Simulation summary

Task: estimate the TASK result for Cu4SiGeSe6 (Cm, no. 8).
Answer: calculated band gap 0.00 eV

Task: estimate the HSE06 result for RbLiWO4 (I-4, no. 82) (-3.6% uniaxial strain along [001], other dimensions held).
Answer: mean distance to the nearest neighbour 1.962 Å, shortest distance from Rb to its first shell of neighbours 2.961 Å and longest distance from Rb to its first shell of neighbours 3.482 Å

Task: estimate the PBEsol result for Na2CdZn3AlGaSe8 (P1, no. 1).
Answer: calculated band gap 1.44 eV

Task: estimate the HSE06 result for ZrTaW8 (P-1, no. 2).
Answer: lowest optical phonon at the zone centre (negative if imaginary) 133.6 cm⁻¹

Q: What does HSE06 give for Na2LaBiTeS3 (Pm, no. 6)?
A: The calculated smallest direct gap is 2.669 eV.

Q: What does PET-OMat-S (machine-learned potential) give for MgNbCu4 (F-43m, no. 216)?
A: The lowest optical phonon at the zone centre (negative if imaginary) is 94.05 cm⁻¹.

Task: estimate the HSE06 result for Cu3Au-type Pt3Sn (-2% biaxial strain in the (001) plane).
Answer: volume 15.9 Å³/atom
Experimentally, unstrained Pt3Sn (Pm-3m) has a volume of 16.00 Å³/atom (diffraction).

Task: estimate the PBEsol result for Ba2IrO4 (I4/mmm, no. 139) (+1% biaxial strain in the (110) plane, other dimensions held).
Answer: lowest optical phonon at the zone centre (negative if imaginary) 89.41 cm⁻¹

Task: estimate the PET-OMAD-S (machine-learned potential) result for Sc3CPb (Pm-3m, no. 221).
Answer: bulk modulus 97 GPa

Q: What does r2SCAN give for Ga2BSb3 (Imm2, no. 44)?
A: The formation energy is 0.04 eV/atom.

Q: What does PBEsol give for CaPdCu2 (R3m, no. 160)?
A: The formation energy is -0.23 eV/atom.

Q: What does LDA give for PbZn3TeSeS2 (Pm, no. 6)?
A: The formation energy is -0.52 eV/atom.

Q: What does r2SCAN give for Ta2Nb2AsN3 (Pmm2, no. 25) (-0.8% biaxial strain in the (001) plane)?
A: The longest distance from N to its first shell of neighbours is 2.313 Å and the strain normal to the (001) plane is 0.531 %.

Task: estimate the HSE06+D3(BJ) result for ZrSn2S4Se2 (P3m1, no. 156) (+3% uniaxial strain along [11-20]) (remark: without LO-TO splitting).
Answer: highest zone-center phonon 358 cm-1

Task: estimate the r2SCAN+SOC result for ordered Zr0.5Ti0.5C (Pmmn, no. 59).
Answer: density of states within about 0.2 eV of the Fermi level 0.132 states/eV per atom

Q: What does SevenNet-l3i5 (machine-learned potential) give for KTl2AlF6 (Fm-3m, no. 225) (remark: without LO-TO splitting)?
A: The highest zone-center phonon is 545 cm-1.